With r²SCAN, we obtain for HfYBa2O6 [Fm-3m] a net spin moment of 0.1 μ_B/atom. With r2SCAN+U, we obtain for W2CrO6 [P3] a K/G of 2.28, a P-wave velocity VP of 6.64 km/s, a shear-wave speed cs of 3.49 km/s, a mean sound speed of 3.91 km/s, a characteristic Debye temperature Θ of 525 K and a minimum lattice thermal conductivity of 1.5 W m-1 K-1. In experiments on InPS4 (I-4), the band gap is 3.44 eV. Calculations on InPS4 [I-4] with HSE06 yield a theoretical VBM–CBM gap of 3.5 eV. Calculations on Zn3Au5La4 [Pm] with r²SCAN yield a DOS at EF with SOC of 0.59 per eV per atom.